Computed values

Formula & Symmetry & Case & experimental value & Method & Remark & Result \\
\hline
Ti$_{2}$AlN MAX phase & - & - & - & revPBE+D3 & - & average volume per atom 12.5 A^3/atom \\
rhombohedral GaF$_{3}$ & - & - & volume = 11.77 Å³/atom (293 K, diffraction) & DFT-r2SCAN & - & average volume per atom 11.5 A^3/atom \\
(NH4)6Sb4(SO4)3F12 & P3 & - & - & RPBE & it relaxed far from the starting structure & enthalpy of formation -1.13 eV/atom \\
RbTbSe2 & R-3m & on the r2SCAN+rVV10 structure & - & r2SCAN0 & 4f levels left out & theoretical smallest direct gap 4.45 eV \\
cubic perovskite CsSnCl$_{3}$ & - & - & volume = 33.35 Å³/atom (diffraction) & revPBE+D3 & - & average volume per atom 35.1 A^3/atom \\
1T-ZrSe$_{2}$ & - & based on the r²SCAN-rVV10 crystal structure & band gap = 1.12 eV (single crystal, optical absorption) & G0W0 from r2SCAN, plus r2SCAN's shift by spin-orbit coupling & - & theoretical E$_{g}$ 1.08 eV \\
MgTa$_{2}$O$_{6}$ & P4$_{2}$/mnm, No. 136 & - & - & PBE+D3 & - & enthalpy of formation -2.90 eV/atom \\
2-MnP$_{4}$ & - & at the r²SCAN equilibrium geometry & MnP4 (monoclinic 8-layer (8L), C2/c): band gap = 0.28 eV (single crystal, thermal gap, twice the resistivity activation energy, resistivity vs temperature) & PBE0 & - & theoretical smallest direct gap 2.39 eV \\
Ti3O5(OH)2 & C2/m & - & Ti3O5(OH)2 (layered trititanate, C2/m): band gap = 3.65 eV (nanostructure, UV-vis diffuse reflectance) & DFT-HSE06 & - & theoretical E$_{g}$ 4.91 eV \\
LiBO2 & P21/c & - & formation enthalpy = -246.7 kcal/mol (298 K) & MACE-MPA-0 (a learned potential that was trained on PBE), at its own relaxed structure and not DFT's & - & enthalpy of formation -2.35 eV/atom \\
TaPt3 & P21/m & - & - & DFT-r2SCAN & - & enthalpy of formation -0.77 eV/atom \\
Eu2O2(SO4) & C2/c & - & - & DFT-PBE & - & enthalpy of formation -2.33 eV/atom \\
MgNi3C & Pm-3m & - & - & revPBE+D3 & - & spin moment at the Ni site 0.00 Bohr magnetons \\
EuCdGeSe$_{4}$ & Ama2, No. 40 & - & - & DFT (LDA) & - & enthalpy of formation -0.86 eV/atom \\
Laves phase CsBi$_{2}$ & Fd$\bar{3}$m, No. 227 & - & Debye temperature = 123 K (single crystal, calorimetric, low-temperature specific heat) & BEEF-vdW & - & longitudinal sound speed c$_{l}$ 2.22 km s⁻¹; shear-wave speed 1.14 km s⁻¹; T$_{Debye}$ 110 K \\
wurtzite BeO & P63mc & on the r2SCAN structure & bulk modulus = 212 GPa (wurtzite, isothermal) & RPA & - & bulk modulus B 223 GPa \\
Cu$_{6}$Sn$_{5}$ & C2/c, No. 15 & - & a = 11.022, b = 7.282, c = 9.827 Å (on the paper's own axes) & r2SCAN+D4 & - & length of lattice vector a 10.935 angstrom; unit-cell edge length b 7.242 angstrom; lattice constant c 9.786 angstrom; β angle 98.59 deg \\
TlBiS2 & R-3m & - & band gap = 0.4 eV & vdW-DF-cx & - & theoretical smallest direct gap 0.30 eV \\
cubic spinel ZnGa$_{2}$O$_{4}$ & - & at the r²SCAN equilibrium geometry & refractive index = 2.074 (spinel, single crystal, at 300 nm, ellipsometry) & r2SCAN with independent particles and HSE06's gap, at 589 nm & - & refractive index 1.91; Δn 0.000 \\
CaAlSiN$_{3}$ & Cc, No. 9 & - & CaAlSiN3 (orthorhombic, Cmc21): band gap = 4.91 eV & revPBE+D3 & - & theoretical smallest direct gap 3.50 eV \\
CsCuZrS3 & Cmcm & on the r2SCAN structure & band gap = 1.42 eV (diffuse reflectance) & PBEsol-1/2 & - & theoretical E$_{g}$ 2.11 eV \\
mixed-valence perovskite AuCsBr₃ & - & - & - & DFT-PBE & - & enthalpy of formation -0.91 eV/atom \\
orthorhombic CaH$_{2}$ & - & - & volume = 12.23 Å³/atom (293 K, diffraction) & MACE-MPA-0 (a learned potential that was trained on PBE), at its own relaxed structure and not DFT's & - & average volume per atom 12.0 A^3/atom \\
Ag$_{2}$VI$_{3}$O$_{11}$ & Pbca, No. 61 & based on the r²SCAN-rVV10 crystal structure & - & PBE0 & - & theoretical smallest direct gap 2.86 eV \\